Computed values

LaScBiAlO6 [R3] was studied in SevenNet-0 (machine-learned potential), where its energy of formation equals -2.70 eV per atom.
rocksalt HfN [Fm-3m] was studied in DFT (PBEsol) (remark: doubtful: it includes the strain energy of another functional's geometry), where its energy of formation equals -1.89 eV per atom. As measured, it has a formation enthalpy of -88.2 kcal/mol (B1, 298 K).
Within PBE+D3(BJ), SrCa2PbO [P4/mmm] is found to have an energy of formation of -1.59 eV per atom.
HfNiSi2 [Pmn21] was studied in DFT (PBE) (remark: doubtful: it includes the strain energy of another functional's geometry), where its energy of formation equals -0.56 eV per atom.
Cs4BaNa7 [P-3m1] was studied in DFT (PBEsol), where its energy of formation equals -0.02 eV per atom.
A 2D sheet of BiSbSeTe2 [P21/m] (1 monolayer) was studied in rev-vdW-DF2 (remark: doubtful: it includes the strain energy of another functional's geometry), where its energy of formation equals -0.17 eV per atom.
Within DFT (PBEsol), SnGe2N4 [I-42d] is found to have an energy of formation of 0.02 eV per atom.
MoW3O12 [Im-3m] was studied in DFT (PBEsol) (remark: doubtful: it includes the strain energy of another functional's geometry), where its energy of formation equals -2.16 eV per atom.
Within DFT (PBE), B6N3AsP2 [P31m] is found to have an energy of formation of -0.13 eV per atom.
Within r2SCAN+D4, Ag2In3 [P-3m1] (remark: doubtful: it includes the strain energy of another functional's geometry) is found to have an energy of formation of 0.00 eV per atom.
Within DFT-LDA, a 2D sheet of PbSnO2 [P4mm] (1 monolayer) (remark: doubtful: it includes the strain energy of another functional's geometry) is found to have an energy of formation of -1.31 eV per atom.
A 2D sheet of HfZrS4 [P2/m] (1 monolayer) was studied in optB88-vdW, where its energy of formation equals -1.75 eV per atom.
TiNi3-type ThPd3 was studied in optB88-vdW (remark: doubtful: it includes the strain energy of another functional's geometry), where its energy of formation equals -0.96 eV per atom. When it is measured, the formation enthalpy is -344.4 kJ/mol (high-temperature direct synthesis calorimetry).
BiAsF10 [P4/m] was studied in PBE+D3(BJ), where its energy of formation equals -1.86 eV per atom.
Ni2Si [Pnma] was studied in DFT (PBE), where its energy of formation equals -0.55 eV per atom. In the lab, it shows a formation enthalpy of -0.455 eV/atom (anti-PbCl2 type, low-temperature form, 298 K).
Within MACE-MPA-0 (machine-learned potential), Y3Sc2InN6 [Cm] is found to have an energy of formation of -1.44 eV per atom.
HfSiO4 [P21/c] was studied in DFT (PBE) (remark: doubtful: it includes the strain energy of another functional's geometry), where its energy of formation equals -2.95 eV per atom. Experimentally, HfSiO4 (I41/amd) has a formation enthalpy of -2050 kJ/mol, or -3.542 eV/atom (powder, 298 K, drop solution calorimetry).
Within MACE-MPA-0+D3(BJ) (machine-learned potential), In5GaAs3P3 [Pm] is found to have an energy of formation of -0.20 eV per atom.
Hf5C2N3 [I4/mmm] was studied in DFT (PBEsol), where its energy of formation equals -1.63 eV per atom.
Within DFT (PBE), Sc3AlO6 [R3] (remark: doubtful: it includes the strain energy of another functional's geometry) is found to have an energy of formation of -3.34 eV per atom.
Within rev-vdW-DF2, Se3S5 [Cm] is found to have an energy of formation of 0.13 eV per atom.
A 2D sheet of Hf2SSe3 [C2/m] (1 monolayer) was studied in PBE+D3(BJ), where its energy of formation equals -1.31 eV per atom.
V2CrTa3C6 [P-6] was studied in PET-OMat-S (machine-learned potential), where its energy of formation equals -0.03 eV per atom.
TaMoSe4 [Cm] was studied in r2SCAN+rVV10, where its energy of formation equals -0.83 eV per atom.
Sn4GeSeTe4 [R3m] was studied in DFT (PBEsol), where its energy of formation equals -0.27 eV per atom.
CuSnP2 [I-42d] was studied in DFT (PBE), where its energy of formation equals -0.03 eV per atom.
SrTa2NbC6 [Cm] was studied in PET-MAD-S 1.6 (machine-learned potential), where its energy of formation equals -0.04 eV per atom.
In3Ga2PAs4 [Imm2] was studied in PET-OMAD-S (machine-learned potential), where its energy of formation equals -0.23 eV per atom.
CsSeO4 [I41/amd] was studied in MACE-MPA-0 (machine-learned potential) (remark: doubtful: it relaxed to a cell whose proportions differ from the given one's by over 8%), where its energy of formation equals -1.03 eV per atom.
Sn2GeSiO8 [Imm2] was studied in r2SCAN+D3(BJ)-ATM, where its energy of formation equals -2.06 eV per atom.
In4AlPAs4 [Imm2] was studied in DFT (PBEsol), where its energy of formation equals -0.24 eV per atom.
ScGa3Al2N6 [Cm] was studied in rSCAN (remark: doubtful: it includes the strain energy of another functional's geometry), where its energy of formation equals -1.12 eV per atom.